evGW@r2SCAN predicts that rhombohedral AgTaF₆ (silver tantalum fluoride) in R-3m, no. 166 has a theoretical smallest direct gap of 8.656 eV.
PBE0 gives trigonal RbNaZn₂Sb₂ (rubidium sodium zinc antimonide) in P-3m1, no. 164 a theoretical smallest direct gap of 2.032 eV.
optB88-vdW predicts that orthorhombic YScO₃ (yttrium scandium oxide) in Imma, no. 74 has a theoretical smallest direct gap of 3.646 eV.
rVV10 gives orthorhombic Sr₂Ta₂O₇ (strontium tantalum oxide) in Cmcm, no. 63 a theoretical smallest direct gap of 3.079 eV. In experiments on Sr2Ta2O7 (Cmcm), the band gap is 4.6 eV.
r2SCAN+D3(BJ) gives monoclinic Sr₃Al₂As₄ (strontium aluminum arsenide) in C2/c, no. 15 (at 1.5 GPa) a theoretical smallest direct gap of 1.454 eV.
HSE06 predicts that orthorhombic Ga₂AlBP₄ in Amm2, no. 38 (-4.5% uniaxial strain along [010]) has a theoretical smallest direct gap of 1.503 eV.
GW (G0W0@PBE) gives tetragonal BeZnS₂ (beryllium zinc sulfide) in P-4m2, no. 115 (at 6 GPa) a theoretical smallest direct gap of 4.309 eV.
vdW-DF3-opt2 predicts that YSc3Ga2N6 in P2/m has a theoretical smallest direct gap of 0.499 eV.
revPBE0 gives hexagonal RbAlSi (rubidium aluminum silicide) in P6₃/mmc, no. 194 (on the lattice of KAlSi) a theoretical smallest direct gap of 1.741 eV.
HISS gives RbKBr2F2 in Cmcm (+3% biaxial strain in the (100) plane) a theoretical smallest direct gap of 4.011 eV.
HSE06 gives tetragonal AgIn₂SbTe₂ in I-4m2, no. 119 a theoretical smallest direct gap of 0.476 eV and a hole mass (harmonic mean over directions) of 0.121 m_e.
MGGAC predicts that NaC in P-62m has a theoretical smallest direct gap of 3.948 eV.